DFT results

crystal; space group; case; method; remark; volume per atom [Å³ per atom]; expt.
rhombohedral Ge₅C₃; R3m, rhombohedral; at 2 GPa; PBEsol; -; 13.6; -
tetragonal Li₂CuS₂; I4̄, tetragonal; -; PET-OMAD-S (machine-learned potential); -; 16.1; -
orthorhombic AlB₅N₆; Amm2, orthorhombic; at 6 GPa; GFN1-xTB (tight binding); -; 8.7; -
rhombohedral Zn₃InAlO₆; R3m, rhombohedral; -1% biaxial strain in the (0001) plane; PBE; -; 11.8; -
LaRu3Si2; P6/mmm; +3% uniaxial strain along [0001]; MACE-MPA-0 (machine-learned potential); -; 17.0; unstrained LaRu3Si2 (P63/m): volume 16.55 Å³/atom (diffraction)
tetragonal Hf₄RuN₅; I4/mmm, tetragonal; -; PBE; -; 11.4; -
cubic MnFCl; F4̄3m, cubic; -; PET-OMat-S (machine-learned potential); not the ground state; 16.8; -
rhombohedral Zr₃NbC₄; R3̄m, rhombohedral; -; PET-OMAD-S (machine-learned potential); -; 12.2; -
hexagonal SnO₂; P6₂22, hexagonal; -; RPBE; -; 23.7; SnO2 (P42/mnm): volume 11.91 Å³/atom (diffraction)
tetragonal KCuMoN₂; P4̄m2, tetragonal; -0.5% uniaxial strain along [100]; SevenNet-l3i5 (machine-learned potential); -; 16.6; -
monoclinic SnZnS₂; Pm, monoclinic; -1.5% biaxial strain in the (010) plane; rev-vdW-DF2; -; 24.2; -
PtMn2; Immm; -; PET-OMat-S (machine-learned potential); not the ground state; 14.4; -
trigonal PdPtTe₂; P3̄m1, trigonal; at 4 GPa; PBEsol; -; 20.8; -
monoclinic HfTi₂MoSi₈; Pm, monoclinic; -; PET-OMAD-S (machine-learned potential); -; 14.3; -
B2NAs; P-6m2; -; r2SCAN+rVV10; -; 13.5; -
tetragonal BaCaRu₂O₆; P4/mmm, tetragonal; -; MACE-MPA-0 (machine-learned potential); -; 12.8; -
hexagonal Na₆SbBi; P6̄m2, hexagonal; +1% uniaxial strain along [1-100]; LDA; -; 28.5; -
cubic Cr₃Ge; Pm3̄m, cubic; -; PBEsol; -; 11.9; -
orthorhombic Ti₂MoRu₃Si₃; Amm2, orthorhombic; -; BLYP; -; 15.1; -
orthorhombic In₄N₃As; Pmm2, orthorhombic; -; r²SCAN; -; 18.2; -
monoclinic NaCoP₂O₇; C2, monoclinic; -; PBE+U; -; 11.2; -
TiMoAl6; P4/mmm; -; MACE-MPA-0 (machine-learned potential); -; 15.0; -
WMo2Si6; C222; -1.5% biaxial strain in the (010) plane; PBE; -; 13.3; -
orthorhombic Zr₂TiVSi₄; Pmm2, orthorhombic; at 6 GPa; PBEsol; -; 15.2; -